Computed values

- MgLu3O (Pm-3m): HSE06 lowest zone-centre optic mode frequency (negative when imaginary) 101.1 cm⁻¹
- TlHF2 (R-3m), +0.5% strain applied along the [0001] axis: vdW-DF3-opt2 V/N 19.5 A^3/atom
- Y2TiIn2 (Immm): LDA density of states within about 0.2 eV of the Fermi energy 1.287 states/eV per atom, spin polarisation near the Fermi level 8.69 %, largest local spin magnetic moment μ_spin 0.712 μ_B
- ZnBi2TiO6 (R3): r²SCAN+D3(BJ)-ATM (remark: without LO-TO splitting) highest-frequency Γ mode without LO–TO splitting 698 cm⁻¹
- In3Se2S2 (C2/m), (001) in-plane biaxial strain of -4.5%: PBEsol density of states within about 0.2 eV of the Fermi energy 0.183 states/eV per atom, energy difference ΔE with respect to the unstrained lattice 33.51 meV/atom, mean in-plane stress (negative in compression) -5.368 GPa
- SrIBr (Pnma): r2SCAN formation energy per atom -2.34 eV/atom
- Ag2CdZrS4 (I-42m), (100) in-plane biaxial strain of -1%: HSE06 calculated band-gap energy 2.30 eV
- AgGa2AsTe2 (I-4m2): r2SCAN (remark: doubtful: the gap is so narrow that the bands may be inverted) average electron effective mass 0.03 mₑ
- MgGeP2 (I-42d), under biaxial strain of +2% in the (100) plane, other dimensions fixed: HISS+SOC lowest zone-centre optic mode frequency (negative when imaginary) 127.7 cm⁻¹
- ZrZn2Ga (Fm-3m): HSE06 V/N 16.9 A^3/atom
- SrSnZnSb2 (Cmc21), on the lattice of BaSnZnSb2: PBEsol lowest zone-centre optic mode frequency (negative when imaginary) 33.71 cm⁻¹
- Ag6In (C2/m): r2SCAN lowest zone-centre optic mode frequency (negative when imaginary) 66.94 cm⁻¹
- WSiGe (P3212): r2SCAN V/N 14.2 A^3/atom
- ZnSe, pressure: 0.5 GPa: r2SCAN mean high-frequency relative permittivity 6.398, directionally averaged long-wavelength refractive index 2.529, birefringence (ne − no) 0.000 [experimental value: ZnSe (F-43m) at ambient pressure: electronic permittivity 5.9, refractive index 2.42 (at 7000 nm)]
- Ag2Au2SnPbO4 (C2): r2SCAN mean interatomic distance between lead and its 4 nearest neighbouring atoms 2.375 Å, mean interatomic distance between tin and its 4 nearest neighbouring atoms 2.215 Å
- WC-type TaN, (10-10) in-plane biaxial strain of -0.75%: MS-B86bl V/N 10.7 A^3/atom [experimental value: unstrained TaN (P-6m2): volume 10.78 Å³/atom (diffraction)]
- Li2SnGeSe2S2 (Fmm2): PET-OMAD-S (machine-learned potential) lowest zone-centre optic mode frequency (negative when imaginary) -46.49 cm⁻¹
- Sc2PdCuAl4 (Amm2): HSE06 density of states within about 0.2 eV of the Fermi energy 0.232 states/eV per atom
- MgZnGeS4 (I-4), -1.2% uniaxial strain along [110]: PBEsol static dielectric constant κ 8.7
- LiBeAs (P63mc): MS-B86bl formation energy per atom -0.50 eV/atom
- Sc2GaAl (Pmma): PBEsol (remark: without LO-TO splitting) highest-frequency Γ mode without LO–TO splitting 340 cm⁻¹
- Mn2WSi (Ama2): PBEsol formation energy per atom -0.23 eV/atom
- La2Y3LiS8 (P1): r2SCAN maximum zone-centre vibrational frequency of the computational cell 310.1 cm⁻¹
- Li3PSe4 (I-42m): LDA+U (remark: without LO-TO splitting) highest-frequency Γ mode without LO–TO splitting 430 cm⁻¹
- YAsS2 (Cm): PBEsol B0 35 GPa
- Hf2SSe2Te (P3m1), +1.5% uniaxial strain along [11-20], other dimensions held: r²SCAN+D3(BJ) density of states within about 0.2 eV of the Fermi energy 0.159 states/eV per atom, energy difference ΔE with respect to the unstrained lattice 2.033 meV/atom, axial stress under uniaxial loading (tensile positive) 1.676 GPa
- Co7Au (Fm-3m): PBEsol formation energy per atom 0.14 eV/atom
- Ca4ClF3At4 (I-42m): r²SCAN+D3(BJ) maximum zone-centre vibrational frequency of the computational cell 318.1 cm⁻¹
- cubic BaSi2, (111) in-plane biaxial strain of -1%: HISS calculated band-gap energy 0.49 eV [experimental value: unstrained BaSi2 (orthorhombic): band gap 1.3 eV (polycrystal, resistivity vs temperature)]
- W2Ru5Ir (Amm2): HSE06 (remark: doubtful: it includes the strain energy of another functional's geometry) formation energy per atom -0.20 eV/atom
- corundum-type In2O3 (R-3c), (11-20) in-plane biaxial strain of -0.75%: r2SCAN V/N 12.6 A^3/atom [experimental value: unstrained In2O3 (R-3c): volume 12.61 Å³/atom (diffraction)]
- Li3SbSe3S (Cm): vdW-DF3-opt2 formation energy per atom -0.81 eV/atom